DFT results

Formula	Symmetry	Functional	Result	measured
LiYPtGe	F-43m, No. 216	r²SCAN	energy above hull 80 meV/atom; cohesive energy 4.71 eV/atom; density 8.78 g/cm³; formation energy with spin-orbit coupling -0.882 eV/atom	-
CF₄ (carbon tetrafluoride)	C2/c, No. 15	r2SCAN+rVV10	volume 11.9 Å³/atom	volume = 13.32 Å³/atom (diffraction)
LaZn₂	Fd-3m, No. 227	r²SCAN	absorption of a small sphere in water (400 to 700 nm) 15 μm²/μm³; absorption of a small sphere in water (700 to 1350 nm) 3.5 μm²/μm³	-
MgAlF₆	Fm-3m, No. 225	r²SCAN	formation energy -3.26 eV/atom	-
Sr₂YBiO₆	R-3, No. 148	r2SCAN shifted to the HSE06 gap	onset of direct absorption at 1 per μm 4.26 eV; theoretical onset above band gap 0.29 eV; onset of direct absorption at 10 per μm 4.55 eV; direct absorption at 589 nm 0.00 per μm; efficiency of an ideal solar cell 0.5 μm thick by direct absorption 0.0 %	-
Ca₂Sn₃O₈	C2/m, No. 12	r²SCAN	mean Bader basin volume (Ca) 12.8 Å³; mean Bader basin volume (Sn) 10.1 Å³; mean Bader basin volume (O) 15.5 Å³	-
CaY₃Ag₄	P4/mmm, No. 123	r²SCAN	absorption of a small sphere in water (400 to 700 nm) 38 μm²/μm³; absorption of a small sphere in water (700 to 1350 nm) 6.5 μm²/μm³	-
antifluorite diiridium phosphide	-	r²SCAN	states at the Fermi level per eV per atom of its element (Ir 5d) 0.26; states at the Fermi level per eV per atom of its element (P 3p) 0.10	-